| Formula | Symmetry | Functional | Remark | Result | experiment |
|---|---|---|---|---|---|
| CrVS4 | C2/m | DFT-r2SCAN | the magnetic order is undecided | largest atomic moment 2.66 μB; magnetisation 0.27 T; lead of parallel spins over the best other order 0.0 meV per magnetic atom | - |
| D022 VPt3 | I4/mmm | DFT-r2SCAN | - | largest atomic moment 1.36 μB; magnetisation 0.00 T; size of the spin polarisation at Fermi level 0.0 %; lead of parallel spins over the best other order -21 meV per magnetic atom | saturation moment per atom = 0.025 μB (4.2 K, high-field magnetization to 150 kOe); VPt3 (phase not stated): ordered moment = 1 μB (for V, 1.7 K, atomically ordered) |
| Cs2LiVCl6 | P-3m1 | r2SCAN+U+rVV10 | - | largest atomic moment 1.74 μB; magnetisation 0.00 T; lead of parallel spins over the best other order -1 meV per magnetic atom | - |
| CeGdRu6C2 | Fm-3m | DFT-r2SCAN | - | largest atomic moment 7.02 μB; magnetisation 0.57 T; size of the spin polarisation at Fermi level 2 %; lead of parallel spins over the best other order 2 meV per magnetic atom | - |
| Fe9V3O16 | P2/m | r2SCAN+U | - | largest atomic moment 3.95 μB; magnetisation 0.12 T; lead of parallel spins over the best other order -146 meV per magnetic atom | - |
| Gd2Co3Be | R-3m | DFT-r2SCAN | - | largest atomic moment 7.30 μB; magnetisation 1.36 T; size of the spin polarisation at Fermi level 2 % | - |
| VI3 (vanadium triiodide) | Fddd | r2SCAN+rVV10 | - | largest atomic moment 1.99 μB; magnetisation 0.17 T | VI3 (R-3): saturation moment per atom = 0.3 μB (magnetization) |
| RhMoF6 | Fm-3m | DFT-r2SCAN | - | largest atomic moment 1.96 μB; magnetisation 0.08 T; size of the spin polarisation at Fermi level 100 % | - |
| NaCuFe2Se3S | Cm | DFT-r2SCAN | - | largest atomic moment 3.35 μB; magnetisation 0.00 T; lead of parallel spins over the best other order -405 meV per magnetic atom | - |
| goethite (FeO(OH)) | Pnma | DFT-r2SCAN | - | largest atomic moment 3.76 μB; magnetisation 0.00 T; lead of parallel spins over the best other order -257 meV per magnetic atom | ordered moment = 4.45 μB (for Fe, at 15 K, by neutron diffraction, on a powder), saturation magnetisation = 0.0025 T (goethite, weak parasitic ferromagnetism, approximate) |
| EuNi2Ru2B4 | P42 | DFT-PBE | - | largest atomic moment 6.50 μB; magnetisation 0.75 T; size of the spin polarisation at Fermi level 26 %; lead of parallel spins over the best other order 2 meV per magnetic atom | - |
| Sr2MnMoO6 | I4/mmm | DFT-r2SCAN | - | largest atomic moment 3.53 μB; magnetisation 0.37 T; size of the spin polarisation at Fermi level 59 %; lead of parallel spins over the best other order 14 meV per magnetic atom | Sr2MnMoO6 (P21/c): ordered moment = 4.17 μB (for Mn, 1.8 K, neutron powder diffraction) |
| GdAl3Ge | P3m1 | DFT-r2SCAN | - | largest atomic moment 7.11 μB; magnetisation 0.00 T; size of the spin polarisation at Fermi level 0.0 %; lead of parallel spins over the best other order -3 meV per magnetic atom | - |
| Tl3CrCl5 | I4/mcm | DFT-PBE | - | largest atomic moment 3.18 μB; magnetisation 0.00 T; lead of parallel spins over the best other order -2 meV per magnetic atom | - |
| LiMnNiSi | P4/nmm | DFT-r2SCAN | - | largest atomic moment 3.78 μB; magnetisation 0.98 T; size of the spin polarisation at Fermi level 0.0 %; lead of parallel spins over the best other order 74 meV per magnetic atom | - |
| Ag2MnV2O8 | P1 | r2SCAN+U | - | largest atomic moment 2.59 μB; magnetisation 0.00 T; lead of parallel spins over the best other order -1 meV per magnetic atom | - |